Q: What does LDA give for spinel Cr$_{2}$MnS$_{4}$?
A: The Mn spin magnetic moment m$_{s}$ is 3.35 μ_B and the Cr spin magnetic moment m$_{s}$ is 2.25 μ_B.
In experiments on it, the ordered moment is 4.7 μB (for Mn, at 4.2 K, by neutron diffraction) and the ordered moment is 3 μB (for Cr, at 4.2 K, by neutron diffraction).

Task: estimate the r2SCANh result for MnSiO3 [P21/c].
Answer: Mn spin magnetic moment m$_{s}$ 4.22 μ_B